DFT results

r²SCAN predicts that BaPdCuAl5 (Imm2) has an energy of formation of -0.47 eV/atom.
Boltzmann equation in PET-MAD, on a structure that the potential relaxed and DFT didn't gives Ba<sub>3</sub>Lu<sub>4</sub>O<sub>9</sub> (R3) (temperature: 300) a mean lattice thermal conductivity at 300 K by the Boltzmann equation in a learned potential of 1.69 W/(m K), a mean lattice thermal conductivity with one isotope of each element at 300 K by the Boltzmann equation in a learned potential of 1.69 W/(m K), a mean width of the phonons, as a share of their frequency, at 300 K by the Boltzmann equation in a learned potential of 5.65 %, a share of the lattice thermal conductivity that is tunnelling between modes at 300 K by the Boltzmann equation in a learned potential of 29.35 %, a share of the heat-carrying phonons' scattering that is by four-phonon collisions at 300 K by the Boltzmann equation in a learned potential of 7.4 % and a free path beyond which half of the heat is carried at 300 K by the Boltzmann equation in a learned potential of 12.1 nm.
a photodiode's simulation (drift-diffusion, with HSE06's gap and carriers and r²SCAN's spectrum) predicts that orthorhombic zinc silicon nitride (Pna2<sub>1</sub>) has a bandwidth-efficiency product of 0.00 GHz and a quantum efficiency at 940 nm of 0.00 %.
r²SCAN+U with the gap of HSE06, with independent particles gives orthorhombic Cr2Mo3O12 (Pbcn) a film's extinction coefficient k at 365 nm of 0.00 and a film's refractive index n at 365 nm of 2.20.
r²SCAN predicts that Ag<sub>2</sub>Ga<sub>2</sub>SeS<sub>3</sub> (C2) has an electronic permittivity by r2SCAN of 6.58.
PBEsol predicts that MgTi<sub>3</sub> (P6<sub>3</sub>/mmc) has an energy of formation of 0.17 eV/atom.
r²SCAN+rVV10 predicts that B2 YRh (Pm-3m) has a volume of 19.7 Å³/atom. Measurements on it find a volume of 19.77 Å³/atom (diffraction).
r²SCAN predicts that a (21-30)-oriented Ta<sub>2</sub>Fe<sub>3</sub>Ge surface (P6<sub>3</sub>/mmc) has a surface energy of 2.55 J/m2.